Simulation summary

With r2SCAN, we obtain for delta-Al3Ni2 (space group P-3m1) (-2% uniaxial strain along [11-20]) (remark: without LO-TO splitting) a highest zone-center phonon of 391 cm⁻¹. Calculations on BaRhSiO6 (space group P312) with HSE06 yield a bulk modulus of 114 GPa. Calculations on the Mo-Ru compound MoRu (space group P4/nmm) with r2SCAN yield a density of states within about 0.2 eV of the Fermi level of 1.026 states/eV per atom, a mean Fermi velocity of 3.583 10⁵ m/s, a Drude plasma energy (mean over directions) of 5.736 eV, a Drude plasma energy (in the basal plane) of 6.459 eV, a resistivity times mean free path, ρλ (mean over directions) of 7.151 10⁻¹⁶ Ω m² and a resistivity times mean free path, ρλ (in the basal plane) of 5.774 10⁻¹⁶ Ω m². With PBEsol, we obtain for Sr3Lu2Ag2O5Se2 (space group I4/mmm) an elastic Debye temperature of 289.8 K. With HSE06, we obtain for the Ba-Pt-Zn compound BaPt2Zn2 (space group I4/mmm) (P = 3 GPa) (remark: without LO-TO splitting) a highest zone-center phonon of 176 cm⁻¹. With PBEsol+D3(BJ), we obtain for KAlSeTe (space group I212121) (+3.6% uniaxial strain along [010], other dimensions held) (remark: doubtful: it relaxed to a cell whose proportions differ from the given one's by over 8%) an energy relative to the unstrained cell of 6.264 meV/atom and a uniaxial stress, positive in tension of 1.984 GPa. With HSE06, we obtain for zinc chromium fluoride (ZnCrF6) (space group R-3) (+1.2% [0001] uniaxial strain) (remark: without LO-TO splitting) a highest zone-center phonon of 667 cm⁻¹. Calculations on the Ta-Ir-Al compound TaIrAl (space group I4mm) with PBEsol yield an elastic constant C13 of 173.7 GPa, an elastic constant C33 of 282.7 GPa, an elastic constant C44 of 152.7 GPa, a Drude plasma energy (mean over directions) of 4.574 eV, a Drude plasma energy (in the basal plane) of 4.226 eV and a Drude plasma energy (along c) of 5.201 eV. Calculations on the Sr-Mg-Cu compound SrMgCu2 (space group R3m) with SevenNet-l3i5 (machine-learned potential) (remark: without LO-TO splitting) yield a highest zone-center phonon of 228 cm⁻¹. Calculations on sodium cadmium zinc phosphide (Na2CdZnP2) (space group P-6m2) with PET-OMat-S (machine-learned potential) yield a volume of 22.5 Å³ per atom. With r2SCAN, we obtain for beryllium cadmium zinc telluride (Be2CdZn2Te5) (space group R3m) a volume of 27.4 Å³ per atom. With GFN1-xTB (tight binding), we obtain for moissanite-6H (silicon carbide) (P = 5 GPa) a volume of 11.0 Å³ per atom. Measurements on SiC (6-layer polytype, P63mc) at ambient pressure find a volume of 10.36 Å³/atom (diffraction). Calculations on Cd2HgS3 (space group P63mc) with WC (remark: doubtful: it includes the strain energy of another functional's geometry) yield a formation energy of -0.49 eV per atom. Calculations on sodium cadmium aluminum sulfide (NaCd2AlS4) (space group I-42m) with r2SCAN yield a formation energy of -1.13 eV per atom. Calculations on MgGeN2 (magnesium germanium nitride) (space group R-3m) with WC yield a hole mass (harmonic mean over directions) of 0.691 m_e. Calculations on AlNO4 (space group P21) with HISS+SOC yield a lowest optical phonon at the zone centre (negative if imaginary) of 70.29 cm⁻¹. Calculations on ordered Rb2S0.5Se0.5 (space group R-3m) with r2SCAN yield a theoretical smallest direct gap of 2.393 eV. Calculations on magnesium nickel antimonide (MgNi2Sb) (space group Immm) with PBEsol yield a volume of 14.1 Å³ per atom. Experiment gives MgNi2Sb (Fm-3m) a volume of 13.84 Å³/atom (diffraction). With WC, we obtain for hexagonal magnesium boron nitride a volume of 12.6 Å³ per atom. In experiments on it, the volume is 12.46 Å³/atom (diffraction). With PBEsol, we obtain for AlB5N6 (space group P3m1) (remark: without LO-TO splitting) a highest zone-center phonon of 1246 cm⁻¹. Calculations on TiWInC (space group P63mc) with r2SCAN yield a density of states within about 0.2 eV of the Fermi level of 0.389 states/eV per atom. With HSE06, we obtain for sodium lithium selenide (NaLiSe) (space group R-3m) a theoretical band gap of 3.53 eV. Calculations on Mo2Ag2Cu (space group I4mm) with MACE-MPA-0 (machine-learned potential) yield a lowest optical phonon at the zone centre (negative if imaginary) of 71.42 cm⁻¹. With LDA, we obtain for scheelite-type CaMoO4 (space group I41/a) a theoretical smallest direct gap of 3.467 eV. In experiments on it, the band gap is 4.76 eV (single crystal, optical absorption edge).